Simulation summary

crystal & symmetry & method & result & experimental value \\
\hline
Li$_{4}$AlH$_{3}$O$_{2}$ & #166 & HSE & computed smallest direct band-gap energy E$_{g}$,dir 5.47 eV & - \\
Li4GeO4 & Cmcm & r²SCAN & computed smallest direct band-gap energy E$_{g}$,dir 5.04 eV & - \\
InCrBr3 & C2/c & HSE & computed smallest direct band-gap energy E$_{g}$,dir 2.81 eV & - \\
Ba$_{5}$Zr$_{3}$Ti$_{2}$O$_{15}$ & #166 & HSE & computed smallest direct band-gap energy E$_{g}$,dir 4.03 eV & - \\
cadmium silicon phosphide chalcopyrite & - & HSE & computed smallest direct band-gap energy E$_{g}$,dir 1.98 eV & smallest direct gap = 2.75 eV (chalcopyrite, 300 K, electroreflectance) \\
TlBSe$_{3}$ & #9 & HSE & computed smallest direct band-gap energy E$_{g}$,dir 2.13 eV & - \\
Na$_{2}$CdSe$_{2}$ & #122 & HSE & computed smallest direct band-gap energy E$_{g}$,dir 2.24 eV & - \\
bismuth triiodide & #63 & HSE & computed smallest direct band-gap energy E$_{g}$,dir 2.92 eV & BiI3 (R-3): smallest direct gap = 1.96 eV (single crystal, spectroscopic ellipsometry) \\
Na5LuW4O16 & C2/m & LDA & computed smallest direct band-gap energy E$_{g}$,dir 4.83 eV & - \\
PbLa$_{2}$Se$_{4}$ & #122 & HSE & computed smallest direct band-gap energy E$_{g}$,dir 2.54 eV; computed energy gap including spin-orbit interaction 2.13 eV & PbLa2Se4 (I-43d): band gap = 1.26 eV (p-type) \\
CsAu3Se2 & P-3m1 & HSE & computed smallest direct band-gap energy E$_{g}$,dir 2.65 eV & - \\
Hg$_{3}$In$_{2}$Se$_{6}$ & #157 & HSE & computed smallest direct band-gap energy E$_{g}$,dir 0.84 eV & - \\